DFT results

Formula; Symmetry; System; Method; Result; experiment
cubic Ca₂TiReO₆; Fm-3m; -; PBEsol; volume 11.5 Å³/atom; -
Rb2SeBr6; Fm-3m; -; r²SCAN; bulk modulus 14 GPa; -
tetragonal KGdCr₂O₆; P4/mmm; using the KGdMo₂O₆ cell parameters; PBE; "mean distance to the nearest neighbour 2.133 Å; mean distance from the Cr site to its 6 nearest neighbours 1.996 Å"; -
orthorhombic CoNiGeSi; Pmc2₁; uniaxial strain ε = -1% along [001]; PBEsol; "lattice constant a 3.272 Å; lattice constant b 5.778 Å; lattice constant c 5.187 Å; density 7.396 g/cm³; mean distance to the nearest neighbour 2.280 Å; shortest distance from Ge to its first shell of neighbours 2.313 Å"; -
RuPdSi4; R-3m; on the lattice of RuCoSi4; PBEsol; "mean distance to the nearest neighbour 2.358 Å; mean distance from the Pd site to its 8 nearest neighbours 2.401 Å"; -
trigonal Sn₂S₃Se; P3m1; using the W₂S₃Se cell parameters; LDA; density of states within about 0.2 eV of the Fermi level 0.432 states/eV per atom; -
tetragonal Sc₂YN₃; I4/mmm; -; PET-OMAD-S (machine-learned potential); "shear modulus (Hill average) 145.6 GPa; Young's modulus (Hill average) 345.1 GPa; elastic constant C11 377.8 GPa; elastic constant C12 91.11 GPa; elastic constant C13 80.41 GPa; elastic constant C33 382.8 GPa"; -
Ba2CoWO6; Fm-3m; +1.5% biaxial strain in the (001) plane, other dimensions held; PBE; "density of states within about 0.2 eV of the Fermi level 0.475 states/eV per atom; spin polarisation near the Fermi level -100 %; largest spin moment on one atom 2.574 μB"; unstrained Ba2CoWO6 (cubic double perovskite, rock-salt ordered, Fm-3m): ordered moment 2 μB (powder, for Co, 2 K, neutron diffraction)
hexagonal strontium monoxide; P6₃/mmc; wurtzite starting geometry; PBEsol; volume 19.9 Å³/atom; SrO (Fm-3m): volume 17.01 Å³/atom (diffraction)
Bi4SbO4I; C2/m; -; SevenNet-0 (machine-learned potential); volume 21.9 Å³/atom; -
monoclinic RuRh; C2/m; +0.8% (100) biaxial strain; PBE; "density of states within about 0.2 eV of the Fermi level 1.210 states/eV per atom; mean Fermi velocity 4.866 10⁵ m/s; energy relative to the unstrained cell 3.344 meV/atom; mean in-plane stress, positive in tension 4.981 GPa"; -
WMoS₄; -; 2D sheet; PBEsol; electron affinity 4.05 eV; -